First-principles data

1. GeO2 [P41212], at 6 GPa: GW (G0W0@PBE) computed min. direct gap 5.596 eV; vs measured: GeO2 (rutile, P42/mnm) at ambient pressure: band gap 4.68 eV
2. AlTaO₄ [P4̄m2, no. 115]: WC computed min. direct gap 2.957 eV
3. stishovite (SiO₂), at 4 gigapascals: GW (G0W0@PBE) computed min. direct gap 8.105 eV; vs measured: SiO2 (P42/mnm) at ambient pressure: optical gap 8.75 eV (single crystal, 290 K, optical absorption threshold)
4. Na₂BiSbO₆ [R3, no. 146]: HSE06 computed min. direct gap 1.728 eV
5. Rb₂CsScF₆ [I4/m, no. 87], -1.2% biaxial strain parallel to (110): LAK computed min. direct gap 6.838 eV
6. AgCuAl₂Se₄ [I4̄, no. 82]: GGA-PBEsol computed min. direct gap 0.920 eV
7. In₃Ga₄AlAs₈ [Pm, no. 6], keeping the In₃Ga₄AlP₈ lattice: GGA-PBE computed min. direct gap 0.566 eV
8. perovskite KTaO₃, -2% biaxial strain parallel to (001): GGA-PBEsol computed min. direct gap 2.756 eV; vs measured: unstrained KTaO3 (Pm-3m): smallest direct gap 4.35 eV (single crystal, spectroscopic ellipsometry)
9. CdZnTe₂ [P3m1, no. 156]: PBEsol+D3 computed min. direct gap 1.073 eV
10. BaCd₂P₂ [P3̄m1, no. 164], -0.8% biaxial strain parallel to (0001): HSE06@PBE computed min. direct gap 1.388 eV; vs measured: unstrained BaCd2P2 (P-3m1): band gap 1.46 eV (powder, photoluminescence)
11. BaCaHf2O6 [P4/mmm]: HSE06@PBE computed min. direct gap 5.472 eV
12. In₃Al₃AsSb₅ [Pmm2, no. 25], -1% biaxial strain parallel to (001): GGA-PBEsol computed min. direct gap 0.365 eV
13. YNbO4 [P-4m2]: GGA-PBEsol computed min. direct gap 2.103 eV; vs measured: YNbO4 (C2/c): band gap 4.1 eV (powder, absorption edge and luminescence excitation)
14. TiO2-II [Pbcn]: LDA computed min. direct gap 2.681 eV; vs measured: TiO2 (anatase, I41/amd): smallest direct gap 3.5 eV
15. Al₅AsSb₄ [Imm2, no. 44]: GGA-PBE computed min. direct gap 0.918 eV
16. SrAl₂HfO₆ [P4/mmm, no. 123]: GGA-PBE computed min. direct gap 2.749 eV